Calculated properties

rhombohedral gallium aluminum arsenide Ga₅AlAs₆ (space group R3), S substituting for As (site 3 of 4), 1 out of 12 | GGA-PBEsol (remark: doubtful: it includes the strain energy of another functional's geometry) | substitution energy 0.2 eV
Pb3C2Ge (space group P3m1), (11-20) surface, 7.8 Å film | GGA-PBEsol | electron affinity 4.2 eV
trigonal ordered Sc₀.₅In₀.₅N(11-20) surface (space group P3m1), slab thickness = 7.1 Å | r²SCAN+D3(BJ)-ATM | surface energy 1.8 J/m²
rhombohedral GaInNAs(11-20) surface (space group R3m), slab thickness = 5.6 Å | r²SCAN+D3(BJ) (remark: doubtful: it includes the strain energy of another functional's geometry) | surface energy 0.4 J/m²
Ni3P2Cl2 (space group C2/m) | PET-OMat-S (machine-learned potential) (remark: without LO-TO splitting) | highest zone-center phonon 370 cm⁻¹
rhombohedral gallium telluride (GaTe) (space group R3m), 2D slab, thickness of 4 layers | PBE+D3(BJ) | hole mass (harmonic mean over directions) 1.031 m_e
rhombohedral gallium aluminum oxide GaAlO₃(11-20) surface (space group R3c), slab thickness = 9.9 Å | HSE06@PBE | calculated smallest direct gap 3.781 eV; vs experiment: GaAlO3 (alloy, R-3c): band gap 6.45 eV (film, XPS energy-loss onset)
trigonal GaIn₂B₃N₃P₃ (space group P31m) | HSEsol | calculated band gap 0.8 eV
Ga5P2AsSb2 (space group Cm), neutral Ga-on-Sb antisite (site 2 of 2), 30-atom cell | GGA-PBE | calculated widest gap near the Fermi level 0.230 eV | calculated gap between filled and empty levels 0.000 eV
hexagonal zirconium tungsten nitride ZrWN₂(11-20) surface (space group P-6m2), slab thickness = 7.3 Å | GGA-PBE (remark: doubtful: it includes the strain energy of another functional's geometry) | surface energy 1.0 J/m²
orthorhombic Ti-Mo compound TiMo₂(010) surface (space group Fmmm), slab thickness = 6.9 Å | r²SCAN+rVV10 | density of states within about 0.2 eV of the Fermi level 1.278 states/eV per atom
PdSe2 (space group Pa-3), (010) surface, 9.4 Å film | LDA (remark: doubtful: it includes the strain energy of another functional's geometry) | surface energy 0.6 J/m²
orthorhombic Pb₃SSe₂(001) surface (space group Immm), slab thickness = 6.4 Å | GGA-PBEsol | work function 4.5 eV
orthorhombic ordered W₀.₅Mo₀.₅N(100) surface (space group Imm2), slab thickness = 4.3 Å | GGA-PBE | mean distance to the nearest neighbour 2.093 Å | distance between the film's outermost nuclei 2.718 Å | shortest distance between two atoms 2.055 Å
orthorhombic Ni₂Ti₂GeSi (space group Pmn2₁) | MACE-MPA-0 (machine-learned potential) | lowest optical phonon at the zone centre (negative if imaginary) 102.5 cm⁻¹
rhombohedral ordered Al₀.₂₅Ga₀.₇₅H₃ (space group R-3m) | GGA-PBEsol | electron effective mass 0.31 electron masses
monoclinic MoSi₅C₆ (space group Cm), B substituting for C (site 6 of 6), 1 out of 18 | GGA-PBEsol | substitution energy 0.3 eV
monoclinic ZnGeCl₆ (space group C2), 2D slab, 1-layer slab | HSE06@PBE | calculated band gap 4.1 eV
monoclinic MoSeTe (space group Cm) | PBE+D3(BJ) | lattice constant a 27.27 Å | lattice constant b 3.385 Å | lattice constant c 5.852 Å | density 7.615 g/cm³ | mean distance to the nearest neighbour 2.594 Å | β of the conventional cell 102.4 °
In4Ga3AlN8 (space group P3m1), neutral In-on-Ga antisite (site 3 of 3), 48-atom cell | r²SCAN | mean outward shift of the defect site's first shell of neighbours 0.158 Å | largest shift of a host atom 0.160 Å
orthorhombic Nb-Mo compound NbMo₂(010) surface (space group Fmmm), slab thickness = 4.5 Å | GGA-PBE | work function 4.1 eV
Li2Zn2GaSb (space group Pm), neutral Sb-on-Zn antisite (site 5 of 6), 36-atom cell | GGA-PBE | mean outward shift of the defect site's first shell of neighbours 0.228 Å | largest shift of a host atom 0.492 Å
SnBiSbTe4 (space group R3m), sheet, 2 layers | LDA | cleavage energy 0.4 J/m²
monoclinic InSb₃Se₂Te₄ (space group Pm), 2D slab, 1-layer slab | r²SCAN+D4 (remark: doubtful) | electron affinity 4.4 eV